ordered AuBr0.5Cl0.5 (space group Pmma) | r²SCAN+rVV10 | theoretical band gap: 1.77 eV
Na3BiO3 (space group I-43m) | HSE06 | theoretical band gap: 4.13 eV
Zn2AlSbN4 (space group Pmn2_1) | r²SCAN | theoretical band gap: 1.37 eV
PbO (space group C2/c) | DD-r²SCANH with spin-orbit coupling | theoretical band gap: 3.13 eV [experiment: PbO (phase not stated): band gap 2.76 eV]
CaAl2P2 (space group P6_3/mmc), start: r²SCAN | GW (G₀W₀@r²SCAN) | theoretical band gap: 1.23 eV
S4N4 (space group I-4m2) | r²SCAN+D4 | theoretical band gap: 2.08 eV
BiGaO3 (space group Pc) | DD-r²SCANH with spin-orbit coupling | theoretical band gap: 4.35 eV
Ba2PBr (space group R-3m) | G0W0 with spin-orbit coupling | theoretical band gap: 2.30 eV
Li4Ca3(CO3)5 (space group C2) | GW (G₀W₀@r²SCAN) | theoretical band gap: 8.55 eV
Li5Sr4Ta7O24 (space group R3) | r²SCAN | theoretical band gap: 3.84 eV
LiZnP (space group F-43m) | HSE06 | theoretical band gap: 1.89 eV [experiment: band gap 2.04 eV (optical measurement at room temperature)]
Na2AuBi (space group P63/mmc) | r²SCAN+rVV10 | theoretical band gap: 0.00 eV
Ti2O4·3H2O (space group C2) | HSE06 | theoretical band gap: 4.67 eV
LiMoN2H3 (space group P-6m2) | HSE06 | theoretical band gap: 2.38 eV
BP (space group R3m) | HSE06 | theoretical band gap: 1.99 eV [experiment: BP (F-43m): band gap 2.0 eV (300 K)]
SbCl3 (space group P6_3/mmc) | HSE06 | theoretical band gap: 3.48 eV
ZnTe (space group R3m) | HSE06 | theoretical band gap: 2.25 eV [experiment: ZnTe (zinc blende, F-43m): band gap 2.25 eV]
ThAg2As2 (space group R-3m) | HSE06 | theoretical band gap: 0.67 eV
TlAlMo2O8 (space group P-3m1) | HSE06 | theoretical band gap: 5.25 eV
Ta2Ni3P3 (space group Amm2) | PBEsol | theoretical band gap: 0.00 eV
(H3O)PbI3 (space group Ama2) | HSE06 | theoretical band gap: 3.10 eV
Ra8ZrSn3O16 (space group Immm), non-spin-polarized | r²SCAN | theoretical band gap: 3.30 eV
Ca(ClO2)2 (space group Ccce) | HSE06 | theoretical band gap: 4.23 eV
Nd2TiO2Se3 (space group Cmcm) | r²SCAN (remark: 4f levels left out) | theoretical band gap: 0.30 eV